Simulation summary

β-cristobalite SiO2 (space group I-42d), -1% uniaxial strain along [110]
functional: optB88-vdW
calculated smallest direct gap: 6.179 eV
experiment: unstrained SiO2 (P42/mnm): optical gap 8.75 eV (single crystal, 290 K, optical absorption threshold)

CdZn3O4 (space group No. 115), -1% axial strain in the [001] direction
functional: r²SCAN
calculated smallest direct gap: 0.674 eV
experiment: CdZn3O4 (alloy, P63mc): band gap 2.46 eV (film, near-band-edge luminescence)

Ca2C3 (space group No. 12)
functional: HISS
calculated smallest direct gap: 2.351 eV

CdZnSnSe4 (space group No. 82)
functional: LDA
calculated smallest direct gap: 0.708 eV

LiHgBr3 (space group No. 12), biaxial ε∥ = -0.5%, (001) plane
functional: HSE06+D3(BJ)
calculated smallest direct gap: 3.030 eV
energy relative to the unstrained cell: 0.129 meV/atom
mean in-plane stress, positive in tension: -0.152 GPa

In3Ga5P2As6 (space group No. 160)
functional: r2SCANh+SOC
calculated smallest direct gap: 0.696 eV

BaCa4Te5 (space group C2/m), -1.5% biaxial strain in the (001) plane
functional: HSE06
calculated smallest direct gap: 2.704 eV

K2PbHfTe4 (space group No. 10)
functional: r²SCAN
calculated smallest direct gap: 0.708 eV

Cd3Se2Te (space group No. 25)
functional: evGW@r2SCAN
calculated smallest direct gap: 1.432 eV

Y4S4TeSe (space group No. 12)
functional: PBEsol
calculated smallest direct gap: 1.893 eV

Zn2CdHgS3Se (space group No. 38), biaxial ε∥ = +0.75%, (100) plane
functional: ωB97X
calculated smallest direct gap: 5.960 eV
energy relative to the unstrained cell: 0.549 meV/atom
mean in-plane stress, positive in tension: 0.891 GPa

KZnAs (space group No. 129)
functional: r2SCAN0
calculated smallest direct gap: 1.720 eV